Computed values

According to r2SCAN+rVV10, the (111) Hf2La2O7 pyrochlore surface (remark: may be polar) has a surface energy per unit area of 1.8 J/m^2.

At the r2SCAN+rVV10 level, the (001) tetragonal Zr3Te2 surface (I4/mmm) shows a surface energy per unit area of 0.2 J/m^2.

According to Boltzmann equation in PBEsol, tetragonal AlGaCu2Te4 (I-4) (temperature: 300) has a mean κL at 300 K (BTE, PBEsol) of 12.16 W m-1 K-1, a smallest principal value of the PBEsol BTE lattice thermal conductivity tensor at 300 K of 12.06 W m-1 K-1, a ratio of highest to lowest directional lattice thermal conductivity at 300 K from the Boltzmann transport equation with PBEsol of 1.01, an average fractional linewidth Γ/ω at T = 300 K from the phonon BTE with PBEsol force constants of 1.10 % and a κC/(κP + κC) at T = 300 K (PBEsol phonon BTE) of 1.00 %.

According to HSE06+D3, orthorhombic SnS2 (Ibam) has a V/N of 27 Å^3/atom.

According to Eliashberg theory (on r2SCAN's linear response, with PBEsol's spin-orbit correction), hexagonal Ta3TiB8 (P6/mmm) has a r2SCAN superconducting coherence length in the clean limit, including any spin-orbit correction of 235 nm, a λ⟨ω²⟩ (r2SCAN, with any SOC correction) of 1266 meV² and a logarithmic moment ω_log of the Eliashberg spectral function at the r2SCAN level, after any spin-orbit correction of 30.3 meV.

At the r2SCAN+rVV10 level, HgNb2Te4 (P3m1) (remark: the magnetic order is undecided) shows a largest site-resolved magnetic moment of 0.63 Bohr magnetons, a μ_0M_s of 0.00 T, a magnitude of the spin polarisation P at the Fermi energy of 0.00 % and a ferromagnetic stabilization energy relative to the lowest competing magnetic order of -1 meV per magnetic atom.

At the DFT-HSE06 level, orthorhombic CuNa2P (Cmcm) shows a computed smallest direct band-gap energy Eg,dir of 1.49 eV.

According to DFT-r2SCAN, the (111) surface of LiSc4Ge4 (Pnma) has a surface energy per unit area of 1.3 J/m^2.

At the DFT-HSE06 level, orthorhombic CdNa2TeS (Ima2) shows a computed smallest direct band-gap energy Eg,dir of 2.41 eV.

At the DFT-r2SCAN level, cubic Nb3Te (Pm-3n) shows a shear modulus G of 93 GPa and a Young's modulus of 237 GPa.

At the r2SCAN+rVV10 level, tetragonal VHgLiO4 (P-421m) shows an incompressibility of 67 GPa.

When CoY (amorphous) is measured, the saturation moment per atom is 0.3 μB (film, 4.2 K). According to DFT-r2SCAN, cubic CoY (Pm-3m) has a net magnetization of 0.0 μB/atom.

At the r2SCAN+rVV10 level, monoclinic BiTeSe (C2/m) shows an E_f of -0.3 eV atom⁻¹.

According to DFT-r2SCAN, PrPa2O6 (P-3m1) has a mass density of 9.27 g/cc, a signed distance to the hull of all other phases (positive above) of 3 meV atom⁻¹ and a total DOS at the Fermi energy of 0.31 per eV per atom.

At the DFT-r2SCAN level, NbNi2B2 (I4/mmm) shows a V/N of 10 Å^3/atom.

At the Boltzmann equation in r2SCAN+rVV10, with Ag's mass set to 197 level, tetragonal AgGdTe2 (P-421m) (temperature: 300, mass of: Ag, mass: 197.0) (remark: without scattering by spins) shows an average lattice thermal conductivity at 300 K (BTE, r2SCAN) with the atomic mass of one element changed of 0.89 W m-1 K-1, a largest eigenvalue of κ_lat (r2SCAN, phonon BTE, T = 300 K, one element's mass altered) of 0.92 W m-1 K-1, a κ_lat along the lowest-conductivity axis (T = 300 K, BTE, r²SCAN, mass of one atomic species changed) of 0.82 W m-1 K-1, a r2SCAN-BTE phonon thermal conductivity anisotropy factor (highest/lowest direction) at 300 K after changing the atomic mass of one element of 1.12, a κ_lat (avg., isotopically pure, 300 K, r2SCAN-BTE, mass of one element modified) of 0.89 W m-1 K-1 and a lattice thermal conductivity along the a axis at 300 K from the Boltzmann transport equation in r2SCAN with the atomic mass of one element changed of 0.92 W m-1 K-1.

At the DFT-r2SCAN level, the (10-11) rhombohedral Ni3Gd surface (R-3m) shows a surface energy per unit area of 1.8 J/m^2.

As measured, CaSb2O6 (P-31m) has a volume of 13.27 Å³/atom (294 K, diffraction). According to DFT-r2SCAN, PbSb2O6-type CaSb2O6 (P-31m) has a V/N of 13 Å^3/atom.

According to r2SCAN+rVV10, orthorhombic ordered ZnSe0.75S0.25 (Pmn21) has a mass density of 5.09 g/cc, a signed distance to the hull of all other phases (positive above) of 8 meV atom⁻¹ and a cohesive energy of the solid of 3.10 eV atom⁻¹.

At the r2SCAN+rVV10 level, KAu3In4 (P4/mmm) shows an incompressibility of 60 GPa.

At the HSEsol level, trigonal MgBi4Te7 (P-3m1) shows an E_f of -0.4 eV atom⁻¹.

According to DFT-r2SCAN, hexagonal TlPdY (P-62m) has a mass density of 9.99 g/cc, a signed distance to the hull of all other phases (positive above) of -31 meV atom⁻¹, a cohesive energy of the solid of 4.16 eV atom⁻¹ and a total DOS at the Fermi energy of 0.75 per eV per atom.

According to r2SCAN+rVV10, orthorhombic SnPtSr (Pnma) has a shear modulus G of 33 GPa and a Young's modulus of 86 GPa.

At the r2SCAN+U level, rhombohedral CrLi4Cl6F (R3m) shows a mass density of 2.12 g/cc and a signed distance to the hull of all other phases (positive above) of 25 meV atom⁻¹.

According to DFT-r2SCAN, orthorhombic InRuLa3 (Ama2) (no spin) has an E_f of -0.4 eV atom⁻¹.

According to r2SCAN+U, Cu11Mn13O32 (C2/m) has a thermal-conductivity-weighted median phonon mean free path Λ50 at 300 K (Boltzmann transport, r2SCAN with Hubbard U) of 34.1 nm and a relative weight of four-phonon processes in the scattering of heat-conducting phonons at 300 K (r2SCAN+U Boltzmann transport) of 7.1 %.

According to r2SCAN+U, triclinic SrMgCrP2O8 (P-1) has an E_f of -2.8 eV atom⁻¹.

According to r2SCAN+rVV10, the (100) surface of AgInSnSe4 (I-4) has a valence band maximum below the vacuum level of 6.0 eV.

At the DFT-r2SCAN level, Cd2V2O7 (C2/m) shows a shear modulus G of 30 GPa and a Young's modulus of 81 GPa.

According to first-order quasi-harmonic phonons in HSE06 (with r2SCAN's k-mesh correction), monoclinic TaLa2NaO6 (P21/c) has a quasi-harmonic atomic volume at 300 K (HSE06) of 14.12 Å^3/atom and a HSE06 share of the thermal expansion from γ > 0 modes offset by γ < 0 modes at 300 K of 0.00 %.

According to r2SCANh, tetragonal ZnCdGe2P4 (I-4) (remark: without LO-TO splitting) has an ω_max(Γ) of 400 cm⁻¹.

At the r2SCAN+rVV10 level, rhombohedral Zr3AsTe3 (R3m) shows an E_f of -1.1 eV atom⁻¹.